First-principles data

| Compound | Symmetry | Method | Remark | Result | experiment |
|---|---|---|---|---|---|
| tetragonal TiIn2C | #123 | r²SCAN | - | volume 22 Å³ per atom | - |
| TcCo2Pt | Cmcm | PBEsol | the magnetic order is undecided | largest atomic moment 0.91 μB; magnetisation 0.00 T; size of the spin polarisation at Fermi level 0.00 %; lead of parallel spins over the best other order -3 meV per magnetic atom | - |
| tetragonal Bi3O2S2Cl | #107 | HSE06 | - | computed band gap 1.2 eV | - |
| tetragonal PtTiF4 | #129 | r2SCAN+U | - | computed band gap 0.0 eV | - |
| triclinic NiGaO3 | #2 | r2SCAN+U | - | density 5.75 g/cm³; energy above competing phases 75 meV/atom | - |
| hexagonal Hf3PtC2 | #194 | r²SCAN | - | bulk modulus 210 GPa | - |
| tetragonal Ti4Cr2InSn | #115 | r²SCAN | - | magnetic moment 0.1 μB per atom | - |
| monoclinic Nb2Rh2B3 | #7 | r²SCAN | - | density 8.86 g/cm³; energy above competing phases 36 meV/atom; cohesive energy 6.70 eV/atom; states at Fermi level 0.40 per eV per atom | - |
| D03 Fe3Co | Fm-3m | r²SCAN | - | bulk modulus 203 GPa | - |
| triclinic Cs4NaPbNS3 | #2 | r²SCAN | - | computed band gap 0.3 eV | - |
| Ba4Ag2PbBi2Te6 | R-3m | r2SCAN+rVV10 | - | magnetic moment 0.0 μB per atom | - |
| orthorhombic magnesium heptaboride | #38 | diffusion Monte Carlo on cohesion (with LDA's fixed nodes, against r2SCAN) | - | correction by diffusion Monte Carlo to the cohesive energy -0.19 eV per atom | - |
| tetragonal SrZrSi | #139 | r²SCAN | - | largest atomic moment 0.29 μB; magnetisation 0.00 T; size of the spin polarisation at Fermi level 0.00 %; lead of parallel spins over the best other order -9 meV per magnetic atom | - |
| rhombohedral SnIrTeSe6 | #148 | r2SCAN+rVV10 | - | density 6.81 g/cm³; energy above competing phases 15 meV/atom; cohesive energy 3.59 eV/atom | - |
| monoclinic Ba3ScInN4 | #14 | r²SCAN | - | density 5.77 g/cm³; energy above competing phases 175 meV/atom; cohesive energy 4.34 eV/atom | - |
| (111)-oriented cubic Cs2RbScF6 surface | #225 | r²SCAN | perhaps lowered by a distortion | surface energy 0.7 J/m² | - |
| monoclinic LuAg3Br6 | #10 | r2SCAN+rVV10 | - | volume 28 Å³ per atom | - |
| orthorhombic Li3Mg2Ni2IrO8 | #35 | r2SCAN+U | - | volume 9 Å³ per atom | - |
| TlBiTe2 | R-3m | r2SCAN+rVV10 | - | volume 35 Å³ per atom | - |
| Si2OF6 | R-3 | r²SCAN | - | bulk modulus 8 GPa | - |
| monoclinic copper(II) diphosphate | #15 | r2SCAN+rVV10 | - | volume 11 Å³ per atom | Cu2P2O7 (C2/m): volume = 10.91 Å³/atom (diffraction) |
| (100)-oriented cubic cadmium(II) telluride surface | #205 | r2SCAN+rVV10 | - | surface energy 0.4 J/m² | - |
| monoclinic K2Na2VMo3O12 | #9 | r²SCAN | - | shear modulus 26 GPa; Young's modulus 67 GPa | - |
| KSrNbVO6 | Fddd | r²SCAN | - | shear modulus 118 GPa; Young's modulus 293 GPa | - |